ordered CdSe0.2Te0.8 in R3m, No. 160 | DFT-PBEsol | mean atomic volume 33.1 Å³ per atom
MgNa2Si2O6 in R-3, No. 148 | PBE+D4 | electron effective mass 0.43 m_e
ordered Ga0.75Al0.25P0.5As0.5 in I212121, No. 24 | DFT-PBE | mean atomic volume 22.2 Å³ per atom
ordered Hf0.5Ti0.5O2 in I-4m2, No. 119, external pressure of 12 GPa | DFT (LDA) | mean atomic volume 11.7 Å³ per atom
wurtzite MgTe | DFT-PBE | bulk modulus 34 GPa
CuKH3 in I4/mcm, No. 140, +2.4% [110] uniaxial strain | PBE+D3(BJ) (remark: doubtful: the cells may differ in a second way, such as a distortion that only some of them made, so their differences needn't come from the stated change) | lowest zone-center optical phonon frequency (negative if imaginary) 73.37 cm^-1
SnMnO3 in R-3, on the lattice of CoMnO3 | DFT (LDA) | density of states within about 0.2 eV of the Fermi energy 0.522 states/eV per atom | degree of spin polarisation around E_F -91.51 % | largest atomic spin magnetic moment 1.848 μB
HfZrN2 in P4/mmm | DFT-PBEsol (remark: doubtful: it includes the strain energy of another functional's geometry) | formation energy -1.95 eV/atom
BiSbTe3, 2D form | hybrid DFT (HSE06) (remark: doubtful) | ionisation energy 5.42 eV
Be2MgAs2 in P-3m1, No. 164 | HSE06@PBE | computed band gap E_g 0.97 eV
ordered Sc0.5Ga0.5N in R-3m, No. 166, lattice parameters set to ScAlN2 values | DFT (LDA) | computed smallest valence-to-conduction band gap at the same k-point 2.801 eV
wurtzite BAs in P63mc, No. 186 | GFN1-xTB (tight binding) | mean atomic volume 13.1 Å³ per atom [measured: BAs (F-43m): volume = 13.63 Å³/atom (diffraction)]